Simulation summary

[rev-vdW-DF2] Si₄C₃Ge in #186: D(E) averaged from about 0.4 eV below to about 0.4 eV above EF = 0.212 states/eV per atom
[rSCAN] Ba2LaIrO6 in R-3: D(E) averaged from about 0.2 eV below to about 0.2 eV above EF = 0.334 states/eV per atom, electron spin polarization in an energy window around EF = -100 %, maximum site-projected spin moment = 1.202 Bohr magnetons
[GGA-PBEsol] yttrium cobalt germanide YCo₂Ge₂ in #139: lattice parameter along the a axis = 3.903 Å, unit-cell edge length c = 10.01 Å, theoretical density = 7.667 g/cm³, average nearest-neighbour interatomic distance = 2.451 Å [expt.: a = 3.97, c = 10.06 Å (ThCr2Si2-type tetragonal, 300 K, powder x-ray diffraction)]
[GGA-PBEsol] titanium cobalt germanide TiCoGe in #189: lattice parameter along the a axis = 6.086 Å, unit-cell edge length c = 3.720 Å, theoretical density = 7.491 g/cm³, average nearest-neighbour interatomic distance = 2.438 Å [expt.: a = 6.222, c = 3.728 Å (Fe2P type)]
[GW (G0W0 from PBE)] ordered Cd₀.₅Zn₀.₅F₂ in #65, P = 3 GPa: calculated bandgap = 6.11 eV
[r²SCAN+rVV10] magnesium cadmium zinc oxide MgCdZn₂O₄ in #156, +2.25% isotropic strain within the (112̄0) plane: calculated smallest valence-to-conduction band gap at the same k-point = 0.760 eV
[SevenNet-0 (machine-learned potential)] brookite TiO2 in Pbca, +3% biaxial strain in the (100) plane: energy difference ΔE with respect to the unstrained lattice = 14.41 meV/atom, average of the two in-plane principal stresses (tension taken as positive) = 6.772 GPa
[GGA-PBEsol] scandium gallium aluminum oxide Sc₂GaAlO₆ in #187: calculated smallest valence-to-conduction band gap at the same k-point = 3.349 eV
[r²SCAN+D3(BJ)] Hf₂Sn₂S₅Se₃ in #6: mean distance d_avg of the 6 nearest atoms from the Hf site = 2.595 Å
[vdW-DF-C09] SrB6 in Pm-3m, -2.4% uniaxial strain along [110]: lowest zone-centre optic mode frequency (negative when imaginary) = 151.6 cm⁻¹
[MACE-MPA-0 (machine-learned potential)] intermetallic W₂RuAl₅ in #123: stiffness matrix element C11 = 206.4 GPa, stiffness matrix element C12 = 209.8 GPa, stiffness matrix element C13 = 122.3 GPa, stiffness matrix element C33 = 273.6 GPa, stiffness matrix element C44 = 79.18 GPa
[PET-OMat-S (machine-learned potential)] intermetallic SrScGa₈ in #12: lowest zone-centre optic mode frequency (negative when imaginary) = 40.57 cm⁻¹
[GGA-PBE] Li2ZnSnS4 in Pmn21: theoretical density = 3.092 g/cm³, average nearest-neighbour interatomic distance = 2.386 Å, lattice parameter along the a axis = 7.752 Å, b = 7.006 Å, unit-cell edge length c = 6.452 Å, min. NN distance for Sn = 2.416 Å [expt.: Li2ZnSnS4 (phase not stated): density 3.173 g/cm³ (calculated from X-ray cell)]
[GGA-PBE] Al₃AsSb₂ in #44, -2% isotropic strain within the (001) plane (remark: doubtful): low-frequency dielectric constant = 12.9
[MACE-MPA-0 (machine-learned potential)] Al8P7Sb in R3m: stiffness matrix element C44 = 35.67 GPa, Poisson's ratio (Voigt–Reuss–Hill average) = 0.306, calculated Vickers hardness (empirical relation) = 6.005 GPa, longitudinal sound speed in the polycrystalline material = 7.302 km/s, transverse sound velocity vt of the polycrystalline aggregate = 3.863 km/s, θD from elastic constants = 461.7 K
[GGA-PBEsol] sodium hexafluoroarsenate in #225, in the unit cell of NaSbF₆: low-frequency dielectric constant = 4.9
[HSE06@PBE] KTO in #63: calculated bandgap = 5.89 eV [expt.: KTaO3 (perovskite, Pm-3m): band gap 3.5 eV]
[PET-MAD-S 1.6 (machine-learned potential)] ZrSi₄C₅ in #44: ΔEf = -0.20 eV per atom
[GGA-PBE] NaLiTaNbSe₆ in #146: electron effective mass m* = 0.41 mₑ
[rSCAN] PtCu6Al in R-3m: D(E) averaged from about 0.2 eV below to about 0.2 eV above EF = 0.324 states/eV per atom
[LAK] intermetallic FeCdIn₈ in #21: magnetic moment = 0.20 μB per atom
[PET-OMat-S (machine-learned potential)] strontium molybdenum oxide Sr₃Mo₂O₉ in #167: V/N = 13.7 A^3/atom
[GGA-PBE] rubidium silver tantalum sulfide Rb₂AgTaS₄ in #70, in the unit cell of Cs₂AgTaS₄ (remark: doubtful): electron effective mass m* = 0.94 mₑ
[HSE06@PBE] calcium zirconium tin oxide Ca₂ZrSnO₆ in #123: calculated smallest valence-to-conduction band gap at the same k-point = 4.964 eV
[PET-MAD-S 1.6 (machine-learned potential)] rock-salt tin monophosphide in #225: Voigt–Reuss–Hill shear modulus = 40.62 GPa, isotropic Young's modulus in the Voigt–Reuss–Hill (VRH) scheme = 102.7 GPa, stiffness matrix element C11 = 151.3 GPa, stiffness matrix element C12 = 33.10 GPa, stiffness matrix element C44 = 31.48 GPa
[GGA-PBEsol] GeSi₂C₂Sn in #44: V/N = 14.7 A^3/atom
[PET-OMAD-S (machine-learned potential)] Co3NiSi8 in Pm-3m, -1.5% biaxial strain in the (110) plane: V/N = 12.3 A^3/atom
[SCAN] La2ScAlO6 in Fm-3m: calculated smallest valence-to-conduction band gap at the same k-point = 3.707 eV
[GGA-PBE] RuCo3Ge2Si2 in Cm, -3% biaxial strain in the (001) plane: V/N = 12.9 A^3/atom
[GGA-PBE] barium calcium zirconium oxide BaCaZr₂O₆ in #6: V/N = 14.9 A^3/atom
[r²SCAN] hafnium titanium tantalum nitride HfTiTaN₃ in #164, ordering with P3̄m1 symmetry, 33% of pairs unlike: V/N = 10.6 A^3/atom
[GGA-PBEsol] Tl-2201 (Tl2201) in #139, ε_[001] = -1.5%, uniaxial: lattice parameter along the a axis = 3.851 Å, unit-cell edge length c = 23.12 Å, theoretical density = 8.165 g/cm³, average nearest-neighbour interatomic distance = 2.114 Å, shortest Cu–neighbor distance in the first coordination shell = 1.926 Å, longest Cu–X distance (X = first-shell neighbor) = 1.926 Å [expt.: unstrained Tl2Ba2CuO6 (I4/mmm): a = 3.866, c = 23.225 Å, density 8.06 g/cm³]